compound  symmetry  case  functional  remark  result  experimental value
Mg4MnNi7  P2/m  far pair  MS1  doubtful: it includes the strain energy of another functional's geometry  interaction energy of the pair (negative for attraction) -0.001 eV  -
BaYAgSe3  Cmcm  -  HSE06  -  computed band gap 2.11 eV  -
RbAgHgTe2  C2/m  (100) slab, slab thickness = 6.9 Å  LDA  -  electron affinity 3.51 eV  -
Ge2Sb4S3Te5  Cm  P substituting for S (site 1 of 3), 1 in 9  HSE06  doubtful: it includes the strain energy of another functional's geometry  substitution energy 0.59 eV  -
CaSnO3  -  (110) film, about 12 Å thick (on the ordered crystal's own axes), with Pb for the outermost Ca  HISS  -  computed band gap 3.97 eV  -
α-Ti2O3  -  Li incorporated on the Ti sublattice, site fraction 1/16  PET-OMAD-S (machine-learned potential)  -  substitution energy 0.24 eV  -
MgRh3In2  Cmmm  (010) surface, 13.4 Å film  r2SCAN  -  density of states within about 0.2 eV of the Fermi level 0.415 states/eV per atom  -
ordered Si0.5Ge0.5  Cm  -  r2SCAN  -  formation energy 0.01 eV per atom  -
SrCaCu4O4  I-4m2  -  AM05  doubtful: it includes the strain energy of another functional's geometry  formation energy -1.37 eV per atom  -
ordered Sn0.25Ge0.75Se2  C2  P incorporated on the Se sublattice (site 4 of 4), site fraction 1/24  HSE06  -  computed gap between filled and empty levels 1.427 eV; net spin moment of the cell 1 μB; largest spin moment on one atom 0.476 μB  -
LaPtGe2  P21/m  neutral Ge vacancy (4-fold site), periodic cell with 32 atoms  HSE06  -  density of states within about 0.4 eV of the Fermi level 0.348 states/eV per atom  -
bromargyrite (AgBr)  -  (110) slab, slab thickness = 14.0 Å  PBEsol  -  electron affinity 4.77 eV  AgBr (Fm-3m): electron affinity 3.5 eV (approximate value)
TlCdInBr6  P312  (11-20) surface, 10.5 Å film  LDA  -  ionization energy 7.01 eV  -
Ta2VO6  C2/m  (010) slab, slab thickness = 7.4 Å  r2SCAN+rVV10  -  surface energy 1.28 J/m²  -
InSiTe3  C2/m  2D form, 1 ML  rVV10  -  ionization energy 5.35 eV  -
1T-TaS2  P-3m1  V substituting for Ta, 1 in 9  r2SCAN  -  density of states within about 0.4 eV of the Fermi level 0.380 states/eV per atom; spin polarisation near the Fermi level -0.42 %; net spin moment of the cell 2.148 μB; largest spin moment on one atom 1.877 μB  -
TiOsRuSi  F-43m  -  HSE06  -  computed band gap 0.79 eV  -
NiAu4Zn3  P4/mmm  (110) slab, slab thickness = 8.8 Å  r2SCAN  -  mean distance to the nearest neighbour 2.641 Å; distance between the film's outermost nuclei 6.886 Å; shortest distance between two atoms 2.568 Å  -
AuSbTe  C2/c  -  r2SCAN  -  lattice constant a 12.05 Å; lattice constant b 4.761 Å; lattice constant c 12.57 Å  a = 11.947, b = 4.481, c = 12.335 Å (single crystal, single-crystal X-ray diffraction, on the paper's own axes)
SnPtS2Se2  C2  Sb incorporated on the Sn sublattice, site fraction 1/4  r2SCAN  -  lattice constant a 8.312 Å; lattice constant b 8.693 Å; lattice constant c 5.058 Å; mean distance from the doped site to its 6 nearest neighbours 2.920 Å; change in volume per atom 0.216 %  -
MoCoGa  F-43m  (110) slab, slab thickness = 7.9 Å  mBEEF  doubtful: it includes the strain energy of another functional's geometry  surface energy 2.63 J/m²  -
Zr8OsRu  P-1  -  r2SCAN+SOC  -  density of states within about 0.4 eV of the Fermi level 1.018 states/eV per atom  -
PtPdTe3S  -  Ni incorporated on the Pt sublattice in a sheet, site fraction 1/4  LDA  -  density of states within about 0.4 eV of the Fermi level 0.458 states/eV per atom  -
ZrTiNb2N4  P3m1  (11-20) surface, 4.5 Å film  r2SCAN+D3(BJ)-ATM  -  density of states within about 0.2 eV of the Fermi level 0.571 states/eV per atom  -